Calculated properties

Calculations on RuRh3Ga4 [P4/mmm, No. 123] with HSE06 yield a DOS within ~0.2 eV of EF of 0.156 states/eV per atom.

Calculations on Ta2W3CN4 [P3m1, No. 156] with PBEsol yield a cell volume per atom of 10 Å³ per atom.

Calculations on HgZnO2 [R3m] with MACE-MPA-0 (machine-learned potential) yield a cell volume per atom of 15 Å³ per atom.

With EAM (force field), we obtain for Pt5Cu4 [I4/mmm, No. 139] a bulk modulus B0 of 206 GPa.

With HSE06, we obtain for Y5Mg [P-6m2, No. 187] a bulk modulus B0 of 38 GPa.

With PBEsol, we obtain for Ni9CdIn2 [P-3m1, No. 164] (using the Pt9CdIn2 cell parameters) a DOS within ~0.4 eV of EF of 1.601 states/eV per atom, a DOS spin polarization near EF of -46.31 % and a maximum spin magnetic moment on a single atom of 0.370 μB.

With HSE06, we obtain for SrZn5 [F-43m, No. 216] (remark: doubtful) a DOS within ~0.2 eV of EF of 0.507 states/eV per atom.

Calculations on B3NP2 [Imm2, No. 44] with mBJ yield a directionally averaged hole effective mass (harmonic mean) of 0.338 mₑ.

Calculations on Be3Zn3TeSe5 [Cm, No. 8] with MACE-MPA-0 (machine-learned potential) yield a G_VRH of 31.15 GPa, a Hill-averaged Young's modulus of 80.28 GPa, a Γ-point frequency of the computational cell's topmost phonon branch of 503.7 cm^-1, a mixing enthalpy with respect to R3m BeZnTe2 and R3m BeZnSe2 of 37.56 meV atom⁻¹, a VRH Poisson's ratio of 0.288 and a vL (polycrystal) of 4.676 km/s.

With r2SCAN, we obtain for Fr2Au6Se3S [Cm, No. 8] a formation energy per atom of -0.5 eV atom⁻¹.

Calculations on Zr3Te2Se [R32, No. 155] with r2SCAN yield a cell volume per atom of 23 Å³ per atom.

With PBEsol, we obtain for AgGaSe2O8 [C2/m, No. 12] (-3% (001) biaxial strain, out-of-plane dimension fixed) (remark: doubtful: two programs disagree under PBEsol) a calculated minimum vertical band gap of 1.157 eV.

Calculations on LaAg2Al3 [P6/mmm, No. 191] (using the LaPd2Al3 cell parameters) with HSE06 yield a calculated electronic band gap of 0.0 eV.

Calculations on LaAuGa2 [R-3m, No. 166] with MS-PBEl yield a DOS within ~0.2 eV of EF of 0.460 states/eV per atom and an avg. Fermi velocity vF of 5.772 10⁵ m/s.

With SG4, we obtain for CsInBr3 [Imm2] (-1.5% biaxial strain in the (001) plane) a calculated minimum vertical band gap of 2.655 eV.

Calculations on titanium tritelluride [P4/mmm, No. 123] with SCAN yield a total magnetic moment per atom of 0.5 μ_B/atom.

Calculations on Ti5MoSi2 [P-4m2, No. 115] with PET-MAD-S 1.6 (machine-learned potential) yield a formation energy per atom of -0.5 eV atom⁻¹.

With PBEsol, we obtain for δ′-dititanium nitride [I41/amd, No. 141] (-2% (100) biaxial strain) a calculated electronic band gap of 0.0 eV.

Calculations on MgLa2O4 [Imma, No. 74] with DD-RSH-CAM yield a calculated minimum vertical band gap of 5.719 eV.

Calculations on Sc2HfN2 [Immm, No. 71] with PBEsol yield a DOS within ~0.2 eV of EF of 0.505 states/eV per atom, a G_VRH of 110.9 GPa, a Hill-averaged Young's modulus of 272.7 GPa, an orientationally averaged unscreened plasma frequency of 4.214 eV, a (ρλ)_avg over directions of 12.63 10⁻¹⁶ Ω m² and a VRH Poisson's ratio of 0.230.

Calculations on BAl4As4Sb [Imm2, No. 44] with r2SCAN yield a mass per unit volume of 4.043 g/cm^3, a mean nearest-neighbour distance of 2.405 Å, an a of 3.941 Å, a lattice constant b of 3.946 Å, a cell length c of 28.54 Å and an average of the 4 shortest interatomic distances from the B site of 2.267 Å.

With HSE06, we obtain for MgHfF6 [R-3] (remark: without LO-TO splitting) a highest phonon wavenumber at q = 0 (without LO–TO splitting) of 663 cm^-1.

With PBEsol, we obtain for BaCdO2 [Pnma] a cell volume per atom of 17 Å³ per atom. Experiment gives it a volume of 16.86 Å³/atom (diffraction).

Calculations on La2BiO2 [I4/mmm] (-1.6% biaxial strain in the (001) plane) with PBEsol yield a lowest ω_opt(Γ) (< 0 if imaginary) of 64.40 cm^-1.

Calculations on ordered PbSi0.25Ge0.75 [Pmm2, No. 25] with SevenNet-l3i5 (machine-learned potential) (remark: doubtful: it relaxed to a cell whose proportions differ from the given one's by over 8%; without LO-TO splitting) yield a highest phonon wavenumber at q = 0 (without LO–TO splitting) of 357 cm^-1.

With PBEsol, we obtain for W4Ru [I4/m, No. 87] a bulk modulus B0 of 319 GPa.

Calculations on LiScSn2O6 [R3, No. 146] (+1.2% strain applied along the [0001] axis) with PBEsol yield a lowest ω_opt(Γ) (< 0 if imaginary) of 161.7 cm^-1.

With PBEsol, we obtain for La3BiAs2 [Immm, No. 71] an elastic Debye temperature θD of 239.2 K.

Calculations on AlB2P2As [I-4m2, No. 119] with SevenNet-l3i5 (machine-learned potential) yield a formation energy per atom of -0.3 eV atom⁻¹.

With PBEsol, we obtain for Y2TaNbO8 [P2] a calculated electronic band gap of 3.6 eV.

Calculations on K2MgH4 [I4/mmm, No. 139] with r2SCAN yield a cell volume per atom of 15 Å³ per atom. Experimentally, it has a volume of 15.82 Å³/atom (diffraction).

Calculations on SrBaCu2As2 [P-3m1] with PBEsol (remark: without LO-TO splitting) yield a highest phonon wavenumber at q = 0 (without LO–TO splitting) of 197 cm^-1.